LiInS2 (R3m) / PET-OMat-S (machine-learned potential) / shear modulus (VRH average): 15.17 GPa / E_VRH: 39.31 GPa / second-order elastic constant C11: 69.08 GPa / second-order elastic constant C12: 29.64 GPa / second-order elastic constant C13: 14.34 GPa / second-order elastic constant C33: 45.31 GPa
ordered ScTe0.5Se0.5 (#187) / PET-OMat-S (machine-learned potential) / θD^el: 295.7 K
Nb3AsP2 (#187) / HSE / second-order elastic constant C33: 423.6 GPa / second-order elastic constant C44: 197.6 GPa / Poisson's ratio (Voigt–Reuss–Hill average): 0.239 / polycrystalline longitudinal sound velocity: 7.143 km/s / transverse wave speed cT in a polycrystalline solid: 4.185 km/s / θD^el: 546.0 K
HfNbPd (#129) / r²SCAN / electronic density of states near the Fermi level (within about 0.4 eV): 0.734 states/eV per atom
Ba2RuZnO6 (#225), uniaxially strained by +2% along [111] / HSE (remark: not the ground state; doubtful: the run may have ended in a false, metastable or unconverged electronic or spin state) / electronic density of states near the Fermi level (within about 0.2 eV): 0.309 states/eV per atom / energy relative to the unstrained structure: -2.748 meV per atom
Sr2SiF8 (#12) / r2SCAN+D4 (remark: without LO-TO splitting) / highest phonon wavenumber at q = 0 (without LO–TO splitting): 814 cm^-1
NiCu2Al (#123) / PET-OMat-S (machine-learned potential) (remark: without LO-TO splitting) / highest phonon wavenumber at q = 0 (without LO–TO splitting): 307 cm^-1
ordered Ti1.5Zr1.5Au (#155) / PET-MAD-S 1.6 (machine-learned potential) / E_f: -0.34 eV atom⁻¹
InScMo2O8 (#164), cell parameters taken from InAlMo2O8 / r²SCAN / static dielectric constant ε0: 13.2
BiMoN3 (#26) / GGA-PBEsol / min. optical phonon freq. at Γ (imag. as negative): 41.80 cm^-1
rock-salt CdS (Fm-3m), +3% biaxial strain in the (111) plane, other dimensions held / GGA-PBEsol / energy relative to the unstrained structure: 19.44 meV per atom / mean in-plane stress σ∥ (positive = tensile): 4.966 GPa
R-diniobium pentoxide (#12), uniaxially strained by -2% along [010] / GGA-PBEsol / atomic volume: 13.8 Å³/atom; vs measured: unstrained Nb2O5 (C2/m): volume = 14.64 Å³/atom (diffraction)
NaAgN2O6 (#148) / MACE-MPA-0 (machine-learned potential) / transverse wave speed cT in a polycrystalline solid: 1.772 km/s / θD^el: 247.4 K
CsYSnCl6 (#149), -2.25% biaxial strain in (0001), no Poisson relaxation / GGA-PBEsol / theoretical Eg: 3.88 eV
B2AsP (#115) / PET-OMat-S (machine-learned potential) / atomic volume: 12.8 Å³/atom
Ta2NbAsP2 (#38), uniaxially strained by -1% along [001] / TM / atomic volume: 16.0 Å³/atom